| compound | symmetry | system | experiment | theory | remark | result |
|---|---|---|---|---|---|---|
| In2GaSb3 | Imm2 | - | - | DFT-LDA | - | θD^el 219.4 K |
| WMoSe3Te | P3m1 | under uniaxial strain of -0.8% in the [0001] direction | - | HSE06 hybrid DFT | - | computed band gap 1.04 eV |
| CrI2 | P2_1 | +3% equibiaxial strain in (010) | - | SCAN | doubtful | electron band mass 1.36 m_0 |
| YLuCl6 | C2 | - | - | PBE+D3(BJ) | - | shortest Cl–neighbor distance in the first coordination shell 2.594 Å; maximum distance from Cl to its first-shell neighbors 2.645 Å |
| LiBO2 | P2_1/c | under uniaxial strain of -2.25% in the [001] direction, other dimensions fixed | - | SevenNet-l3i5 (machine-learned potential) | - | strain-induced change in total energy 0.830 meV per atom; uniaxial stress (tension positive) -1.213 GPa |
| LiCaGa | P-6m2 | -2.4% biaxial strain in the (0001) plane, other dimensions held | - | r2SCAN meta-GGA | - | electronic DOS in a window of about ±0.2 eV centered on the Fermi energy 0.808 states/eV per atom; mean biaxial stress (tension positive) -2.371 GPa |
| MnFePdNi5 | P4/mmm | - | - | DFT-LDA | - | electronic DOS in a window of about ±0.2 eV centered on the Fermi energy 0.847 states/eV per atom; near-EF spin polarization -25.66 %; largest atomic spin magnetic moment 2.988 μ_B |
| Al4NPAs2 | R3m | with the lattice vectors of Ga4NPAs2 | - | r2SCAN meta-GGA | - | computed band gap 0.23 eV |
| ZnCd3O4 | P-43m | (001) in-plane biaxial strain of +1%, no out-of-plane cell relaxation | - | DFT (PBE) | - | strain-induced change in total energy 1.813 meV per atom; mean biaxial stress (tension positive) 2.006 GPa |
| AcN | P6_3mc | -0.75% equibiaxial strain in (0001) | - | DFT (PBEsol) | without LO-TO splitting | ω_max(Γ) 394 cm⁻¹ |
| HfC | Fm-3m | with the lattice vectors of TiC | - | DFT-LDA | - | electronic DOS in a window of about ±0.2 eV centered on the Fermi energy 0.128 states/eV per atom |
| half-Heusler ScPdSb | - | - | - | revPBE | - | electron band mass 0.81 m_0 |
| L12 Fe3Ni | - | - | - | DFT (PBEsol) | doubtful | near-EF spin polarization 15.77 %; largest atomic spin magnetic moment 1.819 μ_B |
| GeZn2O3 | P3m1 | - | - | DFT (PBE) | - | computed lowest direct bandgap 1.017 eV |
| Sn2GeTe4Se2 | - | two-dimensional crystal | - | DFT (PBEsol) | - | enthalpy of formation -0.07 eV/atom |
| K2LaAlTe4 | C2/m | - | - | MACE-MPA-0+D3(BJ) (machine-learned potential) | - | mean atomic volume 33.4 Å³ per atom |
| AlH3 | R-3c | -0.8% equibiaxial strain in (0001) | - | MACE-MPA-0 (machine-learned potential) | without LO-TO splitting | ω_max(Γ) 1945 cm⁻¹ |
| CaZrO3 | I4/mcm | - | - | DFT (PBE) | - | electron band mass 0.86 m_0 |
| 1:2 ordered perovskite Ba3MgNb2O9 | - | 7.5 GPa | Ba3MgNb2O9 (P-3m1) at ambient pressure: volume 13.64 Å³/atom (diffraction) | DFT (PBEsol) | - | mean atomic volume 12.9 Å³ per atom |
| Ru | Fm-3m | - | Ru (P63/mmc): longitudinal speed of sound 6530 m/s, transverse speed of sound 3.93 km/s (single crystal, 295 K); Ru (hcp, P63/mmc): Poisson's ratio 0.25; Ru (hexagonal, P63/mmc): Debye temperature 600 K (approximate) | DFT (PBE) | - | elastic modulus C44 240.4 GPa; Hill-averaged Poisson ratio 0.252; polycrystalline P-wave velocity 6.737 km s⁻¹; transverse wave speed cT in a polycrystalline solid 3.878 km s⁻¹; θD^el 534.0 K |
| ThFe4Al8 | I4/mmm | under uniaxial strain of +1.5% in the [110] direction | - | DFT (PBEsol) | - | net magnetization 0.39 μB per atom |
| CsCu2Br3 | Cmcm | - | - | DFT (PBEsol) | - | harmonic mean of the directional hole effective masses 1.558 m_0 |
| Sn2PbP2 | P-4m2 | - | - | vdW-DF-cx | - | mean atomic volume 24.6 Å³ per atom |
| SnSiO3 | P2/c | - | - | SevenNet-l3i5 (machine-learned potential) | - | shear modulus (VRH average) 43.61 GPa; aggregate Young's modulus Y (VRH) 107.3 GPa; frequency of the highest optical mode at Γ in the computed cell 999.8 cm⁻¹; Hill-averaged Poisson ratio 0.230; polycrystalline P-wave velocity 5.186 km s⁻¹; transverse wave speed cT in a polycrystalline solid 3.071 km s⁻¹ |
| Ge2SnZrO6 | Fm-3m | - | - | r2SCAN+rVV10 | - | electron band mass 0.31 m_0 |
| Ge3C | C2/m | -1% equibiaxial strain in (010) | - | r2SCAN+rVV10 | - | electronic DOS in a window of about ±0.2 eV centered on the Fermi energy 0.047 states/eV per atom |
| V2BiO6 | P4_2/mnm | - | - | PBE+U | - | enthalpy of formation -2.11 eV/atom |
| Li2CuTeS3I | Cm | -1% equibiaxial strain in (010) | - | DFT (PBE) | doubtful | harmonic mean of the directional hole effective masses 0.806 m_0; mean biaxial stress (tension positive) -0.685 GPa |
| Cu2AuAl | Fm-3m | at 7.5 GPa | - | PET-OMat-S (machine-learned potential) | without LO-TO splitting | ω_max(Γ) 252 cm⁻¹ |
| GeSn8C | Imm2 | - | - | MACE-MPA-0 (machine-learned potential) | - | enthalpy of formation 0.29 eV/atom |
| Sn2OF2 | C2/m | +0.5% equibiaxial strain in (001) | unstrained Sn2OF2 (C2/m): volume 18.87 Å³/atom (diffraction) | rev-vdW-DF2 | - | mean atomic volume 18.8 Å³ per atom |
| Pb2TiSnO6 | Pmm2 | +1.5% biaxial strain in the (010) plane, other dimensions held | - | DFT (PBE) | - | harmonic mean of the directional hole effective masses 0.642 m_0; strain-induced change in total energy 3.452 meV per atom; mean biaxial stress (tension positive) 2.938 GPa |